First-principles data

monoclinic GeTa13Mo7Se39 (Pm, monoclinic) | r2SCAN | shear modulus: 23 GPa | Young's modulus: 56 GPa
triclinic Al4Si2C5 (P1, triclinic) | r2SCAN | density: 3.08 g/cm³ | cohesive energy: 5.83 eV/atom
(10-10)-oriented hexagonal Ti3V2As3 surface (P6_3/mcm, hexagonal) | the study of a molecule's splitting in DFT (r²SCAN, on a path from the gas that only a learned potential relaxed) (remark: on (10−10)) | barrier to splitting gaseous NH3 in r2SCAN: 0.00 eV
tetragonal Ba2CaO2Br2 (I4/mmm, tetragonal) | r2SCAN | net magnetic moment: 0.00 μB/atom
CsPd4Zn2As2 (P4/mmm) | r²SCAN+rVV10 | shear modulus: 30 GPa | Young's modulus: 78 GPa
rhombohedral TlCuZn6Be6S14 (R3, rhombohedral) | r2SCAN | shear modulus: 42 GPa | Young's modulus: 108 GPa
rhombohedral La4Fe2GaAlO12 (R32, rhombohedral), ion: O, by: vacancy, directions: 1 | HSE06 (on a learned potential's structures, which DFT didn't relax again where its forces were small, with any size correction from that potential's own relaxations, and in HSE06's lattice) (remark: here with no correction for the supercell's size) | migration barrier for O by vacancies along the easiest path, by HSE06: 0.49 eV
trigonal Cd2SCl2 (P-3m1, trigonal) | r²SCAN+rVV10 | calculated band gap: 2.42 eV
monoclinic Pd4Ga3Sn (P2_1, monoclinic) | PBEsol | formation energy: -0.63 eV/atom
LiSi2N3 (Cmc21) | HSE06 | calculated band gap: 6.51 eV; vs measured: optical gap = 6.4 eV (the energy of exciton creation, at an unstated temperature, by diffuse reflectance)
monoclinic CsPdSe (P2_1/c, monoclinic) | r2SCAN | density: 5.60 g/cm³ | energy above competing phases: 46 meV/atom | cohesive energy: 3.27 eV/atom
triclinic La16PtIr15O48 (P-1, triclinic) | r2SCAN (remark: the magnetic order is undecided) | largest atomic moment: 0.39 μB | magnetisation: 0.01 T | lead of parallel spins over the best other order: -1 meV per magnetic atom
trigonal Ca2MnZr3O9 (P-3, trigonal) | HSE06 | calculated band gap: 4.90 eV
Tl4Hf3O12 (P-1) | r2SCAN | shear modulus: 48 GPa | Young's modulus: 129 GPa
cubic Ag2Ru2O7 (Fd-3m, cubic) | r2SCAN | density: 6.86 g/cm³ | energy above competing phases: -5 meV/atom | cohesive energy: 4.21 eV/atom | states at Fermi level: 0.30 per eV per atom
cubic BaNbF7 (Pa-3, cubic) | r2SCAN | density: 4.97 g/cm³ | energy above competing phases: -132 meV/atom | cohesive energy: 5.35 eV/atom
Cu2NiSn (Pmn21), (010) surface | the study of adsorption in HSE06+D4 (starting from r²SCAN's structures) | adsorption energy of H by HSE06+D4: -0.48 eV
cubic SrLaAlGeO6 (F-43m, cubic) | HSE06 | formation energy: -2.87 eV/atom
(001)-oriented tetragonal Ta5WCrC5 surface (P4/nmm, tetragonal) | r2SCAN | adsorption energy of H by r2SCAN: -0.13 eV | adsorption energy of S by r2SCAN: -0.81 eV | adsorption energy of H less that of S by r2SCAN: 0.68 eV
Cr2Sn3O8(P2O7)2 (P-1) | r²SCAN+rVV10 | volume: 13.4 Å³/atom
inverse spinel magnesium aluminum oxide (P4_122, tetragonal) | r²SCAN+U | calculated band gap: 6.08 eV
Cs3Li2MgPSeS (P21/m) | rev-vdW-DF2 | calculated band gap: 1.64 eV
orthorhombic LiZr3Pd2N (Pmma, orthorhombic) | r2SCAN | bulk modulus: 111 GPa
trigonal LaGaSn (P3m1, trigonal) | r2SCAN | density: 6.68 g/cm³ | energy above competing phases: -24 meV/atom | cohesive energy: 4.16 eV/atom | states at Fermi level: 0.04 per eV per atom